{"formula": "RbKAgO(NO3)", "sg": "Pca21", "xc": "r2SCAN", "magnetic moment [μ_B/atom]": 0.00}
{"formula": "orthorhombic ZnInPTe", "sg": "Pmn2_1, No. 31", "case": "light: sun, lifetime: 1, gap: HSE06, bands: semilocal", "xc": "a photovoltaic cell's simulation (drift-diffusion, with HSE06's gap and AMSET on r2SCAN's bands)", "η_cell under solar irradiation [%]": 19.2, "open-circuit voltage under solar illumination [V]": 0.90, "short-circuit current per unit incident power under solar illumination [mA/W]": 266, "FF (solar illumination) [%]": 80}
{"formula": "ReFeNi2", "sg": "Pmmn", "xc": "r2SCAN", "theoretical electronic band gap [eV]": 0.00}
{"formula": "tetragonal ScPd2Bi", "sg": "I4/mmm, No. 139", "xc": "r2SCAN+rVV10", "theoretical electronic band gap [eV]": 0.00}
{"formula": "orthorhombic VSbO4Se", "sg": "P2_12_12, No. 18", "xc": "r2SCAN+U+rVV10", "heat of formation [eV per atom]": -1.43}
{"formula": "tetragonal TiMn2", "sg": "I4/mmm, No. 139", "case": "spin polarisation off", "xc": "r2SCAN", "heat of formation [eV per atom]": 0.12, "observed": "TiMn2 (P63/mmc): formation enthalpy -86.75 kJ/mol (298 K, drop calorimetry)"}
{"formula": "orthorhombic Co2RuO4", "sg": "Imma, No. 74", "xc": "r2SCAN+U", "magnetic moment [μ_B/atom]": 0.00}
{"formula": "tetragonal Co2NiAl2", "sg": "I4mm, No. 107", "xc": "PBEsol", "heat of formation [eV per atom]": -0.42}